DFT results

As measured, unstrained LuVO4 (I41/amd) has a band gap of 3.76 eV (optical absorption). With HSE, we obtain for zircon lutetium orthovanadate (-3% (001) biaxial strain) a theoretical smallest valence-to-conduction band gap at the same k-point of 4.533 eV, a m_h* (harmonic average over directions) of 3.882 mₑ, a ΔE vs. the undeformed cell of 21.30 meV per atom and a mean in-plane normal stress in the tension-positive convention of -9.218 GPa.
Calculations on Ga2Al3NP4 (R3m) with SevenNet-l3i5 (machine-learned potential) yield a C11 of 65.12 GPa, a C12 of 151.7 GPa, a C13 of 47.80 GPa, a C33 of 176.6 GPa and a C44 of 34.55 GPa.
Calculations on Mg4Au3Sn (R-3m, #166) with SevenNet-l3i5 (machine-learned potential) yield a C44 of 5.25 GPa, a Poisson's ratio ν_H in the Hill approximation of 0.451, a longitudinal wave speed c_L in a polycrystal of 2.991 km s⁻¹, a shear sound speed (polycrystalline) of 0.891 km s⁻¹ and a Debye temperature from elastic constants of 112.5 K.
Calculations on Zr2RuSi2 (Immm) with r²SCAN yield a density of 6.746 g/cm^3, a ⟨d_NN⟩ of 2.562 angstrom, an a-axis lattice constant of 3.834 angstrom, a cell parameter along the b axis of 5.284 angstrom, a lattice parameter c of 8.254 angstrom and an average Ru-site bond length (4 nearest neighbors) of 2.395 angstrom.
Calculations on CaAgTeCl (R-3m, #166) with PET-MAD-S 1.6+D3(BJ) (machine-learned potential) yield a volume of 26 Å3/atom.
Experimentally, unstrained BaO (phase not stated) has an electron mass of 0.59 m_e (600 K, Hall mobility). Calculations on rock-salt BaO (Fm-3m) (+1.5% shear strain between [001] and [110]) with WC (remark: doubtful) yield a conduction-band effective mass of 0.50 mₑ.
Calculations on Pt4CuZn3 (I4/mmm, #139) with GGA-PBEsol (remark: without LO-TO splitting) yield a maximum zone-center phonon frequency (no LO-TO splitting) of 222 cm^-1.
With PET-OMat-S (machine-learned potential), we obtain for Ni6In (R-3, #148) a formation energy from the elements of 0.1 eV per atom.
Calculations on C8H6Te2 (P21/c, #14) with rVV10 yield a G_VRH of 5.66 GPa, a Young's modulus (Voigt–Reuss–Hill average) of 14.81 GPa and a Poisson's ratio ν_H in the Hill approximation of 0.308.
In the lab, unstrained PbTe (Fm-3m) shows a density of 8.16 g/cm³ (given as specific gravity). With HSE, we obtain for PbTe (lead(II) telluride) (P63/mmc, #194) (uniaxial strain ε = +2% along [0001]) an a-axis lattice constant of 4.495 angstrom, a lattice parameter c of 8.071 angstrom, a density of 7.872 g/cm^3, a ⟨d_NN⟩ of 3.287 angstrom, a shortest Te–neighbor distance in the first coordination shell of 3.287 angstrom and a distance from tellurium to the furthest atom in its first coordination sphere of 3.287 angstrom.
With r²SCAN, we obtain for IrGe (F-43m) a density of 10.69 g/cm^3, a ⟨d_NN⟩ of 2.373 angstrom, an a-axis lattice constant of 5.480 angstrom and a minimum nearest-neighbour distance for Ir of 2.373 angstrom.
In experiments on C18H12N4 (P-1), a = 6.389, b = 7.608, c = 8.311 Å (single crystal, 295 K, single-crystal X-ray diffraction, on the paper's own axes). With HSE06+D3, we obtain for C18H12N4 (P-1, #2) (-1.5% (001) biaxial strain) an a-axis lattice constant of 6.318 angstrom, a cell parameter along the b axis of 7.377 angstrom, a lattice parameter c of 8.287 angstrom, a density of 1.294 g/cm^3, a ⟨d_NN⟩ of 1.139 angstrom and a shortest H–neighbor distance in the first coordination shell of 1.081 angstrom.
Calculations on Ag3Ni2F7 (I4/mmm, #139) (at p = 16 GPa) with r²SCAN yield a volume of 11 Å3/atom.
Calculations on Li4MnVAs3O12 (P1) with SOGGA yield a B_0 of 75 GPa.
With GGA-PBEsol, we obtain for ZrRuFeSn (F-43m, #216) a B_0 of 200 GPa.
With PET-OMat-S (machine-learned potential), we obtain for MoNi2Cu (P4/mmm, #123) a formation energy from the elements of 0.0 eV per atom.